Calculated properties

Crystal; Symmetry; System; Theory; Remark; Result; observed
Cu3 S2 Se1; No. 119; -; r²SCAN; -; "current spin polarization (I_maj − I_min)/(I_maj + I_min) 0.00 %; ħω_p (minimum over directions) 4.97 eV; ωp (maximum over directions) 5.42 eV; electron mean free path–resistivity product λρ_0 9.0 10⁻¹⁶ Ω m²; ρ0λ along the optimal transport axis 8.4 10⁻¹⁶ Ω m²; ρ0λ along the worst transport axis 10.3 10⁻¹⁶ Ω m²"; -
Cr2 Nb1 O14 Sb1 Y4; No. 5; -; PBEsol; -; "average linear CTE at 300 K from full quasi-harmonic PBEsol calculations 8.5 10⁻⁶/K; degree of cancellation of the positive part of the thermal expansion by negative-γ phonon modes at 300 K with the PBEsol functional 0.00 %"; -
ScTe; P-6m2; -; r²SCAN; -; volume 25.7 Å³/atom; ScTe (P63/mmc): volume = 24.71 Å³/atom (293 K, diffraction)
MgSi(BO3)2; R-3; -; r2SCAN+rVV10; -; "shear modulus 123 GPa; elastic modulus 302 GPa"; -
scandium monoselenide (ScSe); No. 194; -; PBEsol; -; bulk modulus B 92 GPa; -
K3VO4; P213; (110) surface; r2SCAN+rVV10; -; specific surface energy 0.43 J m-2; -
Cd1 Mg1 P4 Sn2; No. 82; bands: hse06, direction: fastest, kelvin: 300, field: 100, length: 50, height: 0.53; ensemble Monte Carlo (on r2SCAN's valleys corrected by HSE06, with an input set by hand); with an input chosen by hand; "average electron transit velocity for the first 50 nm traveled in a 100 kV/cm field 3.51 10⁷ cm/s; electron mobility parallel to the electric field (Monte Carlo) 2400 cm²/(V s)"; -
Cd1 Cu2 Ge1 S3 Se1; No. 8; -; r²SCAN; -; "r2SCAN electron-phonon coupling constant λ at a doping of 0.1 holes per atom 0.26; r2SCAN ωln for hole doping of 0.1 per atom 13.4 meV; superconducting Tc from an anisotropic r2SCAN calculation at a hole concentration of 0.1 per atom 0.0 K; r2SCAN superconducting transition temperature at a doping of 0.1 holes per atom 0.0 K"; -
Cr1 Mn1 Si4; No. 65; double counting: fixed, bands: r2scan, kelvin: 600; r2SCAN+DMFT at 600 K with a fixed double counting; with mostly assumed scattering; electronic thermal conductivity κe in the paramagnetic state at 600 K from DMFT 11.3 W/(m·K); -
I1 Nb1 Te1; No. 160; -; r2SCAN+rVV10; -; "mass density 6.60 g/cm3; signed distance to the hull of all other phases (positive above) 10 meV per atom; cohesive energy of the solid 4.19 eV per atom"; -
MgAl2SiN4; Cmc21; -; r²SCAN; -; bulk modulus B 199 GPa; -
Na1 Pt2 S3; No. 166; -; optB86b-vdW; -; magnetization M 0.00 μB per atom; -
calcite-type GaBO3; R-3c; temperature: 300; Boltzmann equation in r2SCAN; -; "average κL at 300 K (BTE, r2SCAN) 17.14 W/(m·K); minimum over directions of the r2SCAN lattice thermal conductivity (LTC) at 300 K 16.9 W/(m·K); anisotropy factor κ_lat(max)/κ_lat(min) at T = 300 K from the BTE with the r2SCAN meta-GGA 1.03; ⟨Γ/ω⟩ (phonon BTE, r2SCAN, 300 K) 1.09 %; relative coherence contribution to the lattice thermal conductivity at 300 K (BTE, r2SCAN) 2.10 %"; -
F2 Mo3 O8; No. 1; -; r²SCAN; -; volume 13.0 Å³/atom; -
CsB2AsO6; Pna21; -; HSE06; -; calculated electronic band gap 6.38 eV; -
Li3 Nb1 O12 Ti4; No. 146; -; r²SCAN; -; volume 10.1 Å³/atom; -